[HSE06] monoclinic Pb₄S₃Se₂Sn [Cm]: theoretical lowest direct bandgap = 0.757 eV
[r2SCAN] MgCdHg3Te5 [Imm2], (010) surface, 6.9 Å film: theoretical lowest direct bandgap = 1.119 eV
[r2SCAN] monoclinic AuRbS₂Se [C2/c]: theoretical lowest direct bandgap = 2.055 eV
[HSE12] trigonal lutetium oxyselenide (Lu₂O₂Se) [P-3m1], (11-20) facet, film thickness 3.7 Å: theoretical lowest direct bandgap = 3.472 eV
[HSE06] orthorhombic CdPb₂S₃ (001) [Immm], film thickness 6.1 Å: theoretical lowest direct bandgap = 0.565 eV
[PBEsol] monoclinic AlBIn₂Sb₄ (010) [Cm], film thickness 10.7 Å: theoretical lowest direct bandgap = 0.455 eV
[r2SCAN] LiGaSi2O6 [C2/c], (001) surface, 7.4 Å film: theoretical lowest direct bandgap = 2.796 eV
[r2SCAN] tetragonal Al₃Ga₂N₅ [I4/mmm]: theoretical lowest direct bandgap = 3.521 eV; vs experiment: Al0.6Ga0.4N (alloy, wurtzite, P63mc): band gap = 4.72 eV (film, 295 K, optical transmission)